First-principles data

With r2SCAN, we obtain for LiAlSe2 (space group I-42d) (on the lattice of LiGaSe2) a calculated minimum direct energy gap of 3.557 eV. In experiments on unstrained LiAlSe2 (Pna21), the band gap is 3.6 eV (powder, optical band gap).